[PBEsol] Rb2BeO2 (I4/mmm): calculated minimum vertical band gap = 2.652 eV
[evGW0@r²SCAN] Zn2GeO4 (I-42m): calculated minimum vertical band gap = 4.779 eV [experiment: Zn2GeO4 (R-3): band gap 4.68 eV]
[r²SCANh] TeP2O6F2 (P-3), ε_biax = +0.5% in the (0001) plane: calculated minimum vertical band gap = 4.986 eV
[optB86b-vdW] Ca2InO3F (P4/nmm): calculated minimum vertical band gap = 3.199 eV
[PBEsol+D3(BJ)] ordered CaSi0.5Ge0.5O3 (Fm-3m), constrained to the Sr2SiGeO6 lattice: calculated minimum vertical band gap = 1.132 eV
[TASK] RbZnP (P63/mmc): calculated minimum vertical band gap = 2.418 eV
[HSE06] Al3PAs2 (Pmm2): calculated minimum vertical band gap = 2.054 eV
[mTASK] Ba2AuAs (Fm-3m): calculated minimum vertical band gap = 1.835 eV
[GW (G₀W₀@HSE06)] GeH3Cl (Cmc21): calculated minimum vertical band gap = 8.382 eV
[DD-RSH-CAM+SOC] Cu2HgTiS4 (I-42m): calculated minimum vertical band gap = 1.835 eV
[r2SCAN] Sr3BeN2O (P4/mmm), constrained to the Ca3BeN2O lattice: calculated minimum vertical band gap = 1.541 eV
[HSE06] Pb7SnSe8 (P4/mmm): calculated minimum vertical band gap = 0.343 eV
[r2SCAN] Bi2O2Se (I4/mmm): calculated minimum vertical band gap = 1.772 eV
[LAK] In2Ga2BAs5 (I-4m2), +3% uniaxial strain along [110]: calculated minimum vertical band gap = 0.350 eV
[HSE06] In3AlAs4 (P3m1), +1.5% biaxial strain in the (0001) plane: calculated minimum vertical band gap = 0.750 eV, total energy per atom referenced to zero strain = 4.958 meV atom⁻¹, average in-plane stress (tensile positive) = 1.916 GPa
[r2SCAN] SnPb3S3Se (R3m): calculated minimum vertical band gap = 0.360 eV
[HSE06] Cu3VSSe3 (R3m): calculated minimum vertical band gap = 2.153 eV
[HSE06] HfTiN2O (I4mm): calculated minimum vertical band gap = 2.535 eV
[HSE06] Pb2Sn2HgS5 (Cm), ε_biax = +0.75% in the (010) plane: calculated minimum vertical band gap = 1.059 eV, total energy per atom referenced to zero strain = 0.800 meV atom⁻¹, average in-plane stress (tensile positive) = 0.655 GPa
[HSE06] ordered Sn0.1Ge0.3Si0.6 (Imm2): calculated minimum vertical band gap = 0.640 eV, harmonic average of the effective mass of holes over crystal directions = 0.181 m0
[LDA] cubic CdO2 (Pa-3): calculated minimum vertical band gap = 1.231 eV
[GW (G₀W₀@r²SCAN)] Ag2HgGeS3Te (Cm), +1.5% biaxial strain in the (001) plane (remark: doubtful): calculated minimum vertical band gap = 0.733 eV
[LDA] K3P (P63/mmc): calculated minimum vertical band gap = 0.240 eV
[GW (G₀W₀@r²SCAN)] In2Al3GaAs4P2 (Cm): calculated minimum vertical band gap = 1.555 eV
[HSE12] Rb2PdHg2Cl8 (C2/m), +0.75% shear deformation between [010] and [001]: calculated minimum vertical band gap = 3.920 eV
[HSE06] Ge2ZrTiO8 (Imm2): calculated minimum vertical band gap = 3.443 eV
[LDA] ordered PbZn2S2.5Se0.5 (R3m), constrained to the Hg2Zn4S5Se lattice: calculated minimum vertical band gap = 0.852 eV
[M06-SX] chalcopyrite ZnSnN2, ε_biax = +1% in the (001) plane: calculated minimum vertical band gap = 1.567 eV, total energy per atom referenced to zero strain = 0.945 meV atom⁻¹, average in-plane stress (tensile positive) = 1.575 GPa
[DD-RSH-CAM] ordered Sc0.5In0.5N (R-3m), ε_biax = +1.6% in the (0001) plane: calculated minimum vertical band gap = 3.190 eV
[PBEsol+D3] chalcopyrite CuGaTe2 (I-42d): calculated minimum vertical band gap = 0.503 eV [experiment: band gap 1.18 eV (chalcopyrite)]
[LC-ωPBE] B3 MgTe, under uniaxial strain of -1.2% in the [110] direction: calculated minimum vertical band gap = 7.823 eV [experiment: unstrained MgTe (F-43m): band gap 3.6 eV]
[N12-SX] Cd3Mg3S4Se2 (P3m1): calculated minimum vertical band gap = 2.907 eV